CaAu2 (space group #74) by r2SCAN → cell volume per atom 22.3 Å^3/atom; vs expt.: volume = 21.88 Å³/atom (diffraction)
cubic Ti2C by r2SCAN → cell volume per atom 13.4 Å^3/atom
La2MgSb4 (space group #115) by vdW-DF-cx → cell volume per atom 29.9 Å^3/atom
Sc4NiPt2 (space group #139) by r2SCAN → cell volume per atom 18.1 Å^3/atom
hercynite (FeAl2O4) by r2SCAN → cell volume per atom 9.6 Å^3/atom; vs expt.: volume = 9.69 Å³/atom (diffraction)
MgZn2S3 (space group #36) by r2SCAN+rVV10 → cell volume per atom 20.4 Å^3/atom
HgAl2S4 (space group #82) by r2SCAN → cell volume per atom 22.7 Å^3/atom; vs expt.: volume = 22.07 Å³/atom (diffraction)
In2GaSn (space group #123) by r2SCAN+rVV10 → cell volume per atom 24.2 Å^3/atom
Zn2SiO4 (space group I-42d) by r2SCANh → cell volume per atom 11.2 Å^3/atom; vs expt.: Zn2SiO4 (R-3): volume = 12.52 Å³/atom (diffraction)
antiperovskite Y3TlC (space group Pm-3m) by r2SCAN → cell volume per atom 23.7 Å^3/atom
Cu2CoSiO5 (space group #12) by r2SCAN+U → cell volume per atom 11.4 Å^3/atom
Ba2TeBr2 (space group #164) by r2SCAN+rVV10 → cell volume per atom 39.7 Å^3/atom
BaMg2Sb2 (space group #164) by HSE06 → cell volume per atom 32.4 Å^3/atom; vs expt.: volume = 31.92 Å³/atom (diffraction)
antiperovskite Sr3BiN by r2SCAN → cell volume per atom 28.5 Å^3/atom
Ta3Al2C (space group #213) by r2SCAN → cell volume per atom 14.6 Å^3/atom
Hf6Zr3N (space group #36) by r2SCAN → cell volume per atom 20.8 Å^3/atom